DFT results

Sn4Ag3NaSi6As12 (R3m), temperature: 300 by Boltzmann equation in PET-MAD, on a structure that the potential relaxed and DFT didn't -> average lattice thermal conductivity at room temperature from the Boltzmann transport equation with a machine-learned potential 1.06 W m-1 K-1, largest principal value of the lattice thermal conductivity tensor at room temperature (machine learning interatomic potential, phonon BTE) 1.16 W m-1 K-1, phonon thermal conductivity κph in the direction where it is lowest, from the Boltzmann equation with an ML potential at room temperature 0.86 W m-1 K-1, lattice thermal conductivity anisotropy ratio κ_max/κ_min at room temperature (BTE, machine-learned potential) 1.35, isotopically pure mean κL at room temperature (MLIP, BTE) 1.07 W m-1 K-1, mean ratio of phonon linewidth to phonon frequency at room temperature from the Boltzmann equation with MLIP force constants 1.67 %
tin monosulfide (Cmc21), temperature: 300 by Boltzmann equation in PET-MAD, on a structure that the potential relaxed and DFT didn't -> average lattice thermal conductivity at room temperature from the Boltzmann transport equation with a machine-learned potential 2.95 W m-1 K-1, largest principal value of the lattice thermal conductivity tensor at room temperature (machine learning interatomic potential, phonon BTE) 5.17 W m-1 K-1, phonon thermal conductivity κph in the direction where it is lowest, from the Boltzmann equation with an ML potential at room temperature 1.06 W m-1 K-1, lattice thermal conductivity anisotropy ratio κ_max/κ_min at room temperature (BTE, machine-learned potential) 4.89, isotopically pure mean κL at room temperature (MLIP, BTE) 3.01 W m-1 K-1, mean ratio of phonon linewidth to phonon frequency at room temperature from the Boltzmann equation with MLIP force constants 2.19 % [lab value: SnS (Pnma): thermal conductivity 2.42 W/(m K) (single crystal, 300 K, light flash and DSC)]
AlFeBeO4 (Pnma), temperature: 300 by Boltzmann equation in PET-OMat, on a structure that the potential relaxed and DFT didn't -> average lattice thermal conductivity at room temperature from the Boltzmann transport equation with a machine-learned potential 16.16 W m-1 K-1, largest principal value of the lattice thermal conductivity tensor at room temperature (machine learning interatomic potential, phonon BTE) 18.73 W m-1 K-1, phonon thermal conductivity κph in the direction where it is lowest, from the Boltzmann equation with an ML potential at room temperature 11.83 W m-1 K-1, lattice thermal conductivity anisotropy ratio κ_max/κ_min at room temperature (BTE, machine-learned potential) 1.58, isotopically pure mean κL at room temperature (MLIP, BTE) 16.21 W m-1 K-1, mean ratio of phonon linewidth to phonon frequency at room temperature from the Boltzmann equation with MLIP force constants 0.92 %
Co2CaSrN2 (Pmmm), temperature: 300 by Boltzmann equation in PET-OMat, on a structure that the potential relaxed and DFT didn't (remark: without scattering by spins) -> average lattice thermal conductivity at room temperature from the Boltzmann transport equation with a machine-learned potential 24.44 W m-1 K-1, largest principal value of the lattice thermal conductivity tensor at room temperature (machine learning interatomic potential, phonon BTE) 57.40 W m-1 K-1, phonon thermal conductivity κph in the direction where it is lowest, from the Boltzmann equation with an ML potential at room temperature 6.96 W m-1 K-1, lattice thermal conductivity anisotropy ratio κ_max/κ_min at room temperature (BTE, machine-learned potential) 8.25, isotopically pure mean κL at room temperature (MLIP, BTE) 24.81 W m-1 K-1, aa component of the lattice thermal conductivity tensor at room temperature (phonon Boltzmann equation, ML interatomic potential) 6.96 W m-1 K-1
hafnium germanate (Cmmm), temperature: 300 by Boltzmann equation in PET-MAD, on a structure that the potential relaxed and DFT didn't -> average lattice thermal conductivity at room temperature from the Boltzmann transport equation with a machine-learned potential 22.24 W m-1 K-1, largest principal value of the lattice thermal conductivity tensor at room temperature (machine learning interatomic potential, phonon BTE) 26.23 W m-1 K-1, phonon thermal conductivity κph in the direction where it is lowest, from the Boltzmann equation with an ML potential at room temperature 17.13 W m-1 K-1, lattice thermal conductivity anisotropy ratio κ_max/κ_min at room temperature (BTE, machine-learned potential) 1.53, isotopically pure mean κL at room temperature (MLIP, BTE) 22.53 W m-1 K-1, mean ratio of phonon linewidth to phonon frequency at room temperature from the Boltzmann equation with MLIP force constants 1.69 %
Be6GeO8 (F-43m), temperature: 300 by Boltzmann equation in PET-MAD, on a structure that the potential relaxed and DFT didn't -> average lattice thermal conductivity at room temperature from the Boltzmann transport equation with a machine-learned potential 21.14 W m-1 K-1, largest principal value of the lattice thermal conductivity tensor at room temperature (machine learning interatomic potential, phonon BTE) 21.14 W m-1 K-1, phonon thermal conductivity κph in the direction where it is lowest, from the Boltzmann equation with an ML potential at room temperature 21.14 W m-1 K-1, lattice thermal conductivity anisotropy ratio κ_max/κ_min at room temperature (BTE, machine-learned potential) 1.00, isotopically pure mean κL at room temperature (MLIP, BTE) 21.79 W m-1 K-1, mean ratio of phonon linewidth to phonon frequency at room temperature from the Boltzmann equation with MLIP force constants 1.02 %
Zr2Ir2SnTe (P-4m2), temperature: 300 by Boltzmann equation in PET-MAD, on a structure that the potential relaxed and DFT didn't -> average lattice thermal conductivity at room temperature from the Boltzmann transport equation with a machine-learned potential 9.44 W m-1 K-1, largest principal value of the lattice thermal conductivity tensor at room temperature (machine learning interatomic potential, phonon BTE) 9.55 W m-1 K-1, phonon thermal conductivity κph in the direction where it is lowest, from the Boltzmann equation with an ML potential at room temperature 9.22 W m-1 K-1, lattice thermal conductivity anisotropy ratio κ_max/κ_min at room temperature (BTE, machine-learned potential) 1.04, isotopically pure mean κL at room temperature (MLIP, BTE) 9.70 W m-1 K-1, mean ratio of phonon linewidth to phonon frequency at room temperature from the Boltzmann equation with MLIP force constants 0.64 %
InGaAs2 (I-42d), temperature: 300 by Boltzmann equation in PET-MAD, on a structure that the potential relaxed and DFT didn't -> average lattice thermal conductivity at room temperature from the Boltzmann transport equation with a machine-learned potential 15.78 W m-1 K-1, largest principal value of the lattice thermal conductivity tensor at room temperature (machine learning interatomic potential, phonon BTE) 16.28 W m-1 K-1, phonon thermal conductivity κph in the direction where it is lowest, from the Boltzmann equation with an ML potential at room temperature 14.79 W m-1 K-1, lattice thermal conductivity anisotropy ratio κ_max/κ_min at room temperature (BTE, machine-learned potential) 1.10, isotopically pure mean κL at room temperature (MLIP, BTE) 15.84 W m-1 K-1, mean ratio of phonon linewidth to phonon frequency at room temperature from the Boltzmann equation with MLIP force constants 0.82 % [lab value: In0.5Ga0.5As (alloy, F-43m): thermal conductivity 0.05 W/(cm K) (polycrystal, lattice part, minimum of the alloy series)]
YLi3N2 (Ia-3), temperature: 300 by Boltzmann equation in PET-MAD, on a structure that the potential relaxed and DFT didn't -> average lattice thermal conductivity at room temperature from the Boltzmann transport equation with a machine-learned potential 3.61 W m-1 K-1, largest principal value of the lattice thermal conductivity tensor at room temperature (machine learning interatomic potential, phonon BTE) 3.61 W m-1 K-1, phonon thermal conductivity κph in the direction where it is lowest, from the Boltzmann equation with an ML potential at room temperature 3.61 W m-1 K-1, lattice thermal conductivity anisotropy ratio κ_max/κ_min at room temperature (BTE, machine-learned potential) 1.00, isotopically pure mean κL at room temperature (MLIP, BTE) 3.62 W m-1 K-1, mean ratio of phonon linewidth to phonon frequency at room temperature from the Boltzmann equation with MLIP force constants 4.18 %
Gd2Si2O7 (C2/m), temperature: 300 by Boltzmann equation in PET-OMat, on a structure that the potential relaxed and DFT didn't -> average lattice thermal conductivity at room temperature from the Boltzmann transport equation with a machine-learned potential 6.32 W m-1 K-1, largest principal value of the lattice thermal conductivity tensor at room temperature (machine learning interatomic potential, phonon BTE) 8.14 W m-1 K-1, phonon thermal conductivity κph in the direction where it is lowest, from the Boltzmann equation with an ML potential at room temperature 4.75 W m-1 K-1, lattice thermal conductivity anisotropy ratio κ_max/κ_min at room temperature (BTE, machine-learned potential) 1.71, isotopically pure mean κL at room temperature (MLIP, BTE) 6.36 W m-1 K-1, mean ratio of phonon linewidth to phonon frequency at room temperature from the Boltzmann equation with MLIP force constants 2.18 %
Ga2InAu3O6 (P63/mcm), temperature: 300, grain: 50 by Boltzmann equation in PET-MAD, on a structure that the potential relaxed and DFT didn't -> average lattice thermal conductivity at room temperature from the Boltzmann transport equation with a machine-learned potential 14.60 W m-1 K-1, largest principal value of the lattice thermal conductivity tensor at room temperature (machine learning interatomic potential, phonon BTE) 20.72 W m-1 K-1, phonon thermal conductivity κph in the direction where it is lowest, from the Boltzmann equation with an ML potential at room temperature 11.54 W m-1 K-1, lattice thermal conductivity anisotropy ratio κ_max/κ_min at room temperature (BTE, machine-learned potential) 1.80, isotopically pure mean κL at room temperature (MLIP, BTE) 14.82 W m-1 K-1, mean ratio of phonon linewidth to phonon frequency at room temperature from the Boltzmann equation with MLIP force constants 1.51 %
GdYO3 (R-3), temperature: 300 by Boltzmann equation in PET-OMat, on a structure that the potential relaxed and DFT didn't -> average lattice thermal conductivity at room temperature from the Boltzmann transport equation with a machine-learned potential 7.75 W m-1 K-1, largest principal value of the lattice thermal conductivity tensor at room temperature (machine learning interatomic potential, phonon BTE) 7.97 W m-1 K-1, phonon thermal conductivity κph in the direction where it is lowest, from the Boltzmann equation with an ML potential at room temperature 7.30 W m-1 K-1, lattice thermal conductivity anisotropy ratio κ_max/κ_min at room temperature (BTE, machine-learned potential) 1.09, isotopically pure mean κL at room temperature (MLIP, BTE) 7.79 W m-1 K-1, mean ratio of phonon linewidth to phonon frequency at room temperature from the Boltzmann equation with MLIP force constants 2.17 %